Calculated properties

[PBE] cubic perovskite barium zirconium oxide, at 3 GPa: lattice constant a = 4.204 Å, density = 6.180 g/cm³, mean distance to the nearest neighbour = 2.276 Å, shortest distance from O to its first shell of neighbours = 2.102 Å, longest distance from O to its first shell of neighbours = 2.102 Å, change in volume = -1.899 % [observed: BaZrO3 (Pm-3m) at ambient pressure: density 6.26 g/cm³ (pycnometry); BaZrO3 (cubic perovskite, Pm-3m): a = 4.195 Å (powder, undoped, XRD Rietveld refinement)]
[PET-MAD-S 1.6 (machine-learned potential)] hexagonal WC (tungsten monocarbide) (space group P63mc): bulk modulus = 261 GPa [observed: WC (P-6m2): bulk modulus 383.8 GPa (polycrystal, ultrasonic velocities to 14 GPa)]
[PBEsol+D3] orthorhombic SrZn2Si2 (space group Imm2) (remark: doubtful: it includes the strain energy of another functional's geometry): formation energy = -0.3 eV per atom
[PBEsol] RbZrFeAs2 (space group I-4m2), no spin: lattice constant a = 3.972 Å, lattice constant c = 14.87 Å, density = 5.415 g/cm³, mean distance to the nearest neighbour = 2.755 Å
[LDA] hexagonal PBr3 (phosphorus(III) bromide) (space group P63): calculated smallest direct gap = 2.930 eV
[SCAN] tetragonal Sn2LaNbO6 (space group P4/mmm) (remark: doubtful: it includes the strain energy of another functional's geometry): formation energy = -1.9 eV per atom
[PBE] MgCd2SSe2 (space group Imm2): longest distance from Se to its first shell of neighbours = 2.673 Å
[LDA] monoclinic Ni3Cu3Sn2 (space group Pm), +3% biaxial strain in the (001) plane: density of states within about 0.2 eV of the Fermi level = 0.514 states/eV per atom, energy relative to the unstrained cell = 16.21 meV/atom, mean in-plane stress, positive in tension = 6.674 GPa